Simulation summary

CdHgZn3Se5 [Imm2]; PET-MAD-S 1.6 (machine-learned potential); incompressibility: 55 GPa
MoRu2Al [Fm-3m]; r2SCAN; incompressibility: 264 GPa
monoclinic HfNb2TiO8 [Pm, #6]; SevenNet-0 (machine-learned potential); incompressibility: 199 GPa
cubic PtPdSi [F-43m, #216]; PET-OMat-S (machine-learned potential); incompressibility: 173 GPa
InAs [Immm]; r2SCAN; incompressibility: 71 GPa; vs experimental value: InAs (zincblende, F-43m): bulk modulus 60 GPa
alpha-PbO2-type GeO2; r2SCAN; incompressibility: 263 GPa; vs experimental value: bulk modulus 256 GPa (powder, diamond-anvil X-ray diffraction)
tetragonal Sr2TiMoO6 [P4/mmm, #123]; MACE-MPA-0 (machine-learned potential); incompressibility: 165 GPa
TaNbC [P3m1]; MACE-MPA-0 (machine-learned potential); incompressibility: 259 GPa
GaAlP2 [R3m], on the lattice of GaAlAs2; PBE; incompressibility: 43 GPa
cubic LuNiBi [F-43m, #216], in the LuNiSb lattice; PBE; incompressibility: 112 GPa
fluorite-type SnO2 [Fm-3m, #225], in the ZrO2 lattice; rigid-ion Morse (force field); incompressibility: 219 GPa; vs experimental value: unstrained SnO2 (P42/mnm): bulk modulus 212.3 GPa (single crystal, 298 K, ultrasonic pulse superposition)
tetragonal Cu3Br2I [I4/mmm, #139]; GFN1-xTB (tight binding); incompressibility: 69 GPa
trigonal HgCd7S6Te2 [P3m1, #156]; SevenNet-0 (machine-learned potential); incompressibility: 44 GPa
Sn2Ge5C [R3m]; PET-OMat-S (machine-learned potential); incompressibility: 59 GPa
tetragonal Pt6InP [P4/mmm, #123]; PET-MAD-S 1.6 (machine-learned potential); incompressibility: 192 GPa
NaLiS2 [P-3m1]; MACE-MPA-0+D3(BJ) (machine-learned potential); incompressibility: 33 GPa
GeSi4C5 [R3m]; SevenNet-l3i5+D3(BJ) (machine-learned potential); incompressibility: 215 GPa
Ga7P6As [Cm]; PET-MAD-S 1.6 (machine-learned potential); incompressibility: 76 GPa
trigonal RhNi2 [P-3m1, #164]; PET-OMat-S (machine-learned potential); incompressibility: 211 GPa
tetragonal CdHgTe2 [P-4m2, #115]; PET-OMat-S (machine-learned potential); incompressibility: 33 GPa
WO [Pm-3m]; PBEsol; incompressibility: 330 GPa
WO3 [P4/nmm]; PBE; incompressibility: 156 GPa; vs experimental value: WO3 (P21/c): bulk modulus 27 GPa
rhombohedral Na2Ca6BiSbO12 [R-3, #148]; SevenNet-l3i5 (machine-learned potential); incompressibility: 80 GPa
TaP [Fm-3m]; r2SCAN; incompressibility: 192 GPa; vs experimental value: TaP (I41md): bulk modulus 225 GPa (synchrotron XRD in a diamond anvil cell)